Simulation summary

r2SCAN+rVV10 run on bcc V, substitutional Ag atom (Ag_V), on 1 of 54 sublattice sites finished: N(E) within ~0.4 eV of E_F = 1.483 states/eV per atom
optB88-vdW run on Hf2TiGe2 (space group P4/mbm), neutral C interstitial, 30-atom cell, from the pure elements finished: ΔE_f = -1.74 eV
GGA-PBEsol run on monoclinic AgGaTe2 (space group P21/c, no. 14) finished: average volume per atom = 28.8 Å³ per atom [experiment: AgGaTe2 (I-42d): volume = 29.51 Å³/atom (diffraction)]
HISS+SOC run on Ba3Si2As4 (space group C2/c), (001) surface, 6.5 Å film (remark: doubtful: it includes the strain energy of another functional's geometry) finished: surface energy γ = 0.38 J/m2